First-principles data

Calculations on a Te(311) slab (Pm-3m, cubic) (10.5 Å film) with HSE06 yield a theoretical bandgap of 0.00 eV. As measured, bulk Te (P3121) has a band gap of 0.33 eV (298 K).

With r2SCAN, we obtain for a TaNbVW(110) slab (F-43m, cubic) (4.5 Å film) a nearest-neighbor distance averaged over all atoms of 2.596 Å, a slab thickness d between the centres of the outermost atoms of 2.317 Å and a separation of the closest pair of atoms of 2.584 Å.

With PBEsol, we obtain for a neutral P vacancy (9-fold site) in YRu6P4 (P-6m2, hexagonal) (33-atom cell) an electronic DOS in a window of about ±0.4 eV centered on the Fermi energy of 0.714 states/eV per atom.

With MEAM (force field), we obtain for a Mn2Fe2Co(11-20) slab (R3m, rhombohedral) (6.1 Å film) a specific surface energy of 1.96 J/m2.

Calculations on rock-salt PbSe (Fm-3m) with HSE06 yield a theoretical widest band gap in the vicinity of the Fermi level of 0.808 eV and a theoretical energy gap between occupied and unoccupied states of 0.808 eV. Experiment gives it a band gap of 0.27 eV (powder, diffuse reflectance).

With SevenNet-l3i5 (machine-learned potential), we obtain for a neutral P vacancy (site 2 of 2) in Al3N2P (Cm, monoclinic) (36-atom cell, from the pure elements) an E_f of 1.77 eV.

Calculations on an InAl3N4(11-20) slab (R3m, rhombohedral) (4.8 Å film) with HSE06 yield a theoretical bandgap of 2.01 eV.

With evGW0@PBEsol, we obtain for Ga4TeSeS2 (Pm, monoclinic) a theoretical bandgap of 2.13 eV.

With r2SCAN+SOC, we obtain for a Sc3Ga2N5(001) slab (Immm, orthorhombic) (7.7 Å film) an ionisation energy of 3.01 eV.

Calculations on the neutral Sb self-interstitial in K2Pb2AsSb (P3m1, trigonal) (24-atom cell) with PBEsol+D3(BJ) yield a theoretical energy gap between occupied and unoccupied states of 0.000 eV.

Calculations on an isolated sheet of LiC12 (P6/mmm, hexagonal) (3 layers) with r2SCAN+D4 yield a theoretical bandgap of 0.00 eV. Experimentally, bulk LiC12 (P6/mmm) has a band gap of 0 eV (a metal, no gap).

With vdW-DF3-opt2, we obtain for In2ZrTe3 (C2/m, monoclinic) a cell volume per atom of 31.3 Å3/atom.